At the PBEsol level, Ca4CuAg3Co2O4S4 [C222] shows an average volume per atom of 15 Å3/atom. As measured, SnCu3 (Pmmn) has a volume of 14.05 Å³/atom (diffraction). According to MACE-MPA-0 (machine-learned potential), epsilon-SnCu<sub>3</sub> [Pmmn] has an average volume per atom of 14 Å3/atom.